Ag<sub>2</sub>TaNbO<sub>6</sub> (R-3) by MACE-MPA-0 (machine-learned potential) -> bulk modulus 164 GPa
Au<sub>2</sub>PdAg (F-43m) by GGA-PBE -> lowest optical phonon at the zone centre (negative if imaginary) 96.06 cm⁻¹
Ba<sub>4</sub>GaTaO<sub>8</sub> (C2/m), uniaxially strained by +1.2% along [100] by HSE06@PBE -> calculated band gap 4.96 eV
Zr<sub>2</sub>AgC (P6<sub>3</sub>/mmc), under biaxial strain of -1% in the (0001) plane by PET-OMat-S (machine-learned potential) -> energy relative to the unstrained cell 2.338 meV/atom, mean in-plane stress, positive in tension -2.179 GPa
Ni<sub>3</sub>In<sub>2</sub>Bi<sub>2</sub> (C2/m), under biaxial strain of +1.2% in the (010) plane by MACE-MPA-0 (machine-learned potential) -> volume 20.1 Å³/atom
PbGeSb₂TeSe₄ (Cm, no. 8) by HSE06@PBE -> calculated smallest direct gap 0.594 eV
RuIr<sub>2</sub>NbO<sub>8</sub> (Cmm2) by GGA-PBE -> density of states within about 0.4 eV of the Fermi level 0.432 states/eV per atom, spin polarisation near the Fermi level -3.16 %, largest spin moment on one atom 0.329 μB
BaLu<sub>2</sub>Ta (P-6m2) by GGA-PBEsol -> calculated band gap 0.00 eV
isoferroplatinum (Pt<sub>3</sub>Fe) by GGA-PBEsol (remark: not the ground state) -> volume 14.3 Å³/atom; vs experiment: volume 14.42 Å³/atom (diffraction)
BiGe<sub>2</sub>SbS<sub>5</sub>, ultrathin sheet, in-plane ε<sub>xx</sub> = ε<sub>yy</sub> = +1.5% by r²SCAN -> energy relative to the unstrained cell 3.701 meV/atom, mean in-plane stress, positive in tension 2.617 N/m
Mg<sub>4</sub>Ga<sub>2</sub>O<sub>7</sub> (P6<sub>3</sub>/mmc), 16 GPa by GGA-PBEsol -> lattice constant a 3.141 Å, lattice constant c 31.27 Å, density 4.334 g/cm³, mean distance to the nearest neighbour 1.897 Å, shortest distance from Ga to its first shell of neighbours 1.813 Å, longest distance from Ga to its first shell of neighbours 2.035 Å
GeSi<sub>7</sub> (I-42m) by GGA-PBE -> mean electron mass 0.33 m_e